DFT results

DFT (r2SCAN) run on Rb4B9S9 (space group P-1), (1-10) surface, ending in S over Rb, from the bulk band edges finished: conduction band minimum below the vacuum level = 1.8 eV
DFT (r2SCAN) run on Th2Au (space group I4/mcm), (101) surface, ending in Th over Au finished: electron work function = 3.2 eV
hybrid DFT (HSE06) run on alpha-Al2O3, V_Al–Si_Al (remark: Si_Al–v_Al(+3) can rearrange into a lower defect; the host may rearrange around Si_Al–v_Al(+3); Si_Al–v_Al can rearrange into a lower defect) finished: magnetic moment (q = +3) = 3 Bohr magnetons
r²SCAN with HSE06 band edges run on chalcopyrite AgAlS2 (space group I-42d), Mg on Al's site, in the growth that favours it most finished: formation energy ΔE_f with the Fermi level at the center of the bandgap = 0.11 eV
hybrid DFT (HSE06) run on ZnInGaO4 (space group R3m), point defect Bi_Zn (remark: further charges may be stable) finished: (2+/3+) charge transition level above the VBM = 0.67 eV, (2+/3+) charge transition level below the CBM = 2.35 eV, (+/2+) charge transition level above the VBM = 1.07 eV, (+/2+) charge transition level below the CBM = 1.96 eV, (0/+) charge transition level above the VBM = 3.00 eV, (0/+) charge transition level below the CBM = 0.03 eV
r²SCAN+rVV10 with HSE06 band edges run on WMoSe2S2 (space group P-6m2), Se vacancy finished: number of unpaired spins in charge state 0 = 0.00, number of unpaired spins in charge state -1 = 1
r²SCAN with HSE06 band edges run on chalcopyrite ZnSiP2 (space group I-42d), Cr on Zn's site finished: (0/+) charge transition level above the VBM = 0.63 eV, (0/+) charge transition level below the CBM = 1.36 eV, (−/0) charge transition level above the VBM = 1.44 eV, (−/0) charge transition level below the CBM = 0.55 eV
hybrid DFT (HSE06) run on YBi(PO4)2 (space group I-4m2), point defect H_i finished: (−/+) charge transition level above the VBM = 3.96 eV, (−/+) charge transition level below the CBM = 2.28 eV
DFT (r2SCAN) run on Sc4PdAgZn2 (space group R-3m), (11-20) slab, outermost layer Sc4PdAgZn2, subsurface Sc4PdAgZn2 finished: direction-averaged surface stress (tensile positive) = 1.3 N/m
hybrid DFT (HSE06) run on C8H4ClN2OTl (space group P21/c), (012) slab, outermost layer H, subsurface TlH2 and C, from the bulk band edges finished: ionization potential (IP) = 5.6 eV
DFT (r2SCAN) run on LiTa3O8 (space group C2/c) finished: average volume per atom = 11 Å^3/atom; vs observed: volume 11.41 Å³/atom (diffraction)
DFT (r2SCAN) run on LaPtO3 (space group Pbcm), (100) slab, outermost layer LaO2, subsurface O finished: surface formation energy = 0.8 J/m2